{"compound": "LaMnBiO", "space_group": "P4/nmm", "system": "at 4 GPa", "method": "HSE06", "theoretical band gap [eV]": 1.06}
{"compound": "zinc-blende CdTe", "system": "external pressure of 4 GPa", "method": "PBE", "directional harmonic mean hole mass ⟨1/m_h*⟩⁻¹ [mₑ]": 0.167, "measured": "CdTe (F-43m) at ambient pressure: hole mass = 0.72 mₑ (of the heavy hole)"}
{"compound": "14H-SiC", "system": "uniaxial [112̄0] strain of -0.8%", "method": "Tersoff (force field)", "strain energy E_s [meV atom⁻¹]": 1.018, "uniaxial stress (tension positive) [GPa]": -4.048}
{"compound": "Ir2Ni", "space_group": "P-3m1", "system": "on the lattice of Co2Ni", "method": "LDA", "DOS within ~0.2 eV of E_F [states/eV per atom]": 0.879, "average Fermi velocity [10⁵ m/s]": 5.429}
{"compound": "SrCaF4", "space_group": "P4/mmm", "method": "PBE", "formation enthalpy [eV/atom]": -3.92}
{"compound": "GaInS₃", "space_group": "Cm", "system": "(010) in-plane biaxial strain of +0.75%", "method": "PET-MAD-S 1.6+D3(BJ) (machine-learned potential)", "V/N [A^3/atom]": 21.3}
{"compound": "ordered SnS₀.₂₅Se₀.₅Te₀.₂₅", "space_group": "Pmm2", "system": "(001) in-plane biaxial strain of +2%", "method": "HSEsol", "remark": "doubtful: the step to a band edge, which was taken from another method's bands, may not hold here", "theoretical band gap [eV]": 0.00}
{"compound": "Cu4Co3Ni", "space_group": "P4/mmm", "method": "PBEsol", "DOS within ~0.2 eV of E_F [states/eV per atom]": 1.117, "spin polarization near E_F [%]": -64.89, "maximum spin magnetic moment on a single atom [μB]": 1.725}